DFT results

With HSE06, we obtain for SrB₂PbO₆ in R3̄, rhombohedral (biaxially strained by -1.5% in the (0001) plane) a theoretical smallest direct gap of 4.535 eV, an energy relative to the unstrained cell of 3.827 meV/atom and a mean in-plane stress, positive in tension of -3.127 GPa.

Calculations on alpha-cristobalite GeO₂ (-2.4% [110] uniaxial strain) with evGW0@r2SCAN yield a theoretical smallest direct gap of 6.702 eV. In experiments on unstrained GeO2 (rutile, P42/mnm), the band gap is 4.68 eV (10 K, optical absorption).

With HSE06, we obtain for HP-clinoenstatite MgSiO₃ a theoretical smallest direct gap of 6.790 eV. Measurements on MgSiO3 (enstatite, Pbca) find a band gap of 8.8 eV (300 K, normal-incidence specular reflectance).

With r2SCAN, we obtain for Li3Sc3Pd2PtSi3 in Imm2 a theoretical smallest direct gap of 1.048 eV.

Calculations on C₆H₂B₂F₂Se₄ in P1̄, triclinic with LDA yield a theoretical smallest direct gap of 2.794 eV.

Calculations on LuLaO₃ in Imma, orthorhombic with r2SCAN yield a theoretical smallest direct gap of 4.117 eV. As measured, LuLaO3 (perovskite, Pnma) has an optical gap of 5.6 eV.

With HSE12s, we obtain for Al₃ScC₃ in P6₃/mmc, hexagonal a theoretical smallest direct gap of 2.389 eV and a hole mass (harmonic mean over directions) of 0.328 m_e.

Calculations on demicheleite-(I) (BiSI) in Pnma, orthorhombic with r2SCAN+D3(BJ) yield a theoretical smallest direct gap of 2.128 eV. As measured, it has a smallest direct gap of 1.63 eV (room-temperature photoluminescence peak).

With HSE06, we obtain for In6GaAs7 in R3 a theoretical smallest direct gap of 0.493 eV.

Calculations on C₆H₅N₃OS in P2₁, monoclinic (under 6 GPa pressure) with ωB97X yield a theoretical smallest direct gap of 8.316 eV.

With HSE06, we obtain for Pb₅S₂Se₂Te in C2/m, monoclinic a theoretical smallest direct gap of 0.794 eV.

With r2SCAN, we obtain for Zn₃PbSSe₃ in Pmm2, orthorhombic (+1% [010] uniaxial strain) a theoretical smallest direct gap of 1.776 eV.